FePdAl2 in P4/mmm by HSE06 hybrid DFT → wavenumber of the lowest-lying optical phonon at the Brillouin zone centre (negative if imaginary) 148.0 1/cm
Ba3NBi in P6_3/mmc by PET-OMAD-S+D3(BJ) (machine-learned potential) → ΔE_f -0.93 eV per atom
W3Ta8Mo in Immm by PET-OMAD-S (machine-learned potential) → bulk modulus B_0 208 GPa
Mn3Pb in Fm-3m by DFT (PBEsol) (remark: not the ground state) → DOS within ~0.2 eV of E_F 0.983 states/eV per atom, average v_F 1.973 10⁵ m/s, spin polarisation near the Fermi level 39.89 %, elastic modulus C11 131.6 GPa, elastic modulus C12 144.0 GPa, elastic modulus C44 46.68 GPa
Pd2NiSn in Fm-3m, lattice fixed to that of Pd2AgSn by HSE06 hybrid DFT → net magnetization 0.25 μB per atom
KRbSiF2Cl4 in Cm by WC → mixing energy relative to Rb2SiF2Cl4 and K2SiF2Cl4 in the C2/m structure 2.337 meV atom⁻¹
silver aluminum disulfide in C2/c by DD-RSH-CAM → calculated minimum direct band gap 3.960 eV [expt.: AgAlS2 (chalcopyrite, I-42d): band gap = 3.13 eV]
NbCu3 in Pm-3m by optB88-vdW (remark: without LO-TO splitting) → top zone-centre optical mode 197 1/cm
Ba2TlAlO5 in Imma by r2SCAN meta-GGA → ΔE_f -2.49 eV per atom
AgCuAl4 in P3m1 by HSE06 hybrid DFT (remark: doubtful: it includes the strain energy of another functional's geometry) → ΔE_f -0.02 eV per atom
TiAlSb in P4/nmm, lattice fixed to that of TiGaSb by r2SCAN+SOC → DOS within ~0.2 eV of E_F 0.764 states/eV per atom
CsRbBi2F8 in C2 by SevenNet-l3i5+D3(BJ) (machine-learned potential) → bulk modulus B_0 32 GPa
zinc metagermanate in Amm2 by r2SCAN meta-GGA → ΔE_f -1.71 eV per atom
NaInS2 in R-3m by DFT (PBEsol) → mean atomic volume 20.7 A^3/atom [expt.: volume = 20.76 Å³/atom (diffraction)]
RuPt in P4/mmm by HSE06 hybrid DFT → wavenumber of the lowest-lying optical phonon at the Brillouin zone centre (negative if imaginary) 163.4 1/cm
Mg5S4Se in R3m by HSE03 → calculated minimum direct band gap 3.521 eV, reciprocal of the direction-averaged inverse hole effective mass 0.709 m_e
Ti3Co2Ga3 in P-62m by r2SCAN+rVV10 → ΔE_f -0.49 eV per atom
MgRuCoSi in F-43m by SevenNet-0 (machine-learned potential) → polycrystalline longitudinal sound velocity 6.145 km s⁻¹, S-wave velocity of the polycrystalline material 2.687 km s⁻¹, Debye temperature from elastic constants 387.2 K
defect zincblende Si3P4 by DFT-LDA → reciprocal of the direction-averaged inverse hole effective mass 0.296 m_e
In2Ga2PAs3 in R3m by r2SCAN meta-GGA → unit-cell parameter a 4.123 angstrom, c-axis length 40.66 angstrom, density 5.200 g cm⁻³, average distance from each atom to its closest neighbor 2.487 angstrom
K2AgSbO4 in I-4, biaxial ε_∥ = +2%, (001) plane by DFT (PBEsol) → E_strained − E_unstrained 3.098 meV atom⁻¹, average in-plane stress (σ_xx + σ_yy)/2 (tensile > 0) 1.424 GPa
SrYAl4 in F-43m, -1% biaxial strain in the (110) plane by r2SCAN meta-GGA → DOS within ~0.2 eV of E_F 0.538 states/eV per atom, E_strained − E_unstrained 1.968 meV atom⁻¹, average in-plane stress (σ_xx + σ_yy)/2 (tensile > 0) -1.537 GPa
LaSbO4 in I41/a by HSE06 hybrid DFT → calculated energy band gap 4.59 eV
Mg2BeZnS4 in R3m by r2SCAN meta-GGA (remark: doubtful) → lattice contribution to the c-axis thermal conductivity at room temperature 5.044 W m-1 K-1
Sn2Ge7Si3 in P3m1, +1.5% shear strain between [1-100] and [11-20] by SG4 → wavenumber of the lowest-lying optical phonon at the Brillouin zone centre (negative if imaginary) 29.83 1/cm
CaSn2As in P4/mmm by MACE-MPA-0 (machine-learned potential) → mean atomic volume 25.4 A^3/atom
Zr3TiN4 in Pmm2 by mBEEF → DOS within ~0.2 eV of E_F 0.283 states/eV per atom
In2Al3GaAs4P2 in Cm by PET-OMat-S+D3(BJ) (machine-learned potential) (remark: without LO-TO splitting) → top zone-centre optical mode 386 1/cm
ZnInAlS4 in I-4, biaxial ε_∥ = -3%, (100) plane by PET-OMat-S (machine-learned potential) → E_strained − E_unstrained 8.501 meV atom⁻¹, average in-plane stress (σ_xx + σ_yy)/2 (tensile > 0) -2.018 GPa
karelianite (vanadium trioxide), +2% (11-20) biaxial strain, out-of-plane dimension fixed by optB88-vdW → net magnetization 0.45 μB per atom
Dy2CuAu in Fm-3m, [110]–[001] shear strain: +3% by SevenNet-l3i5 (machine-learned potential) → E_strained − E_unstrained 1.543 meV atom⁻¹, shearing stress (τ) 0.742 GPa
BaIrNiAu in R3m by HSE12+SOC → mean atomic volume 23.0 A^3/atom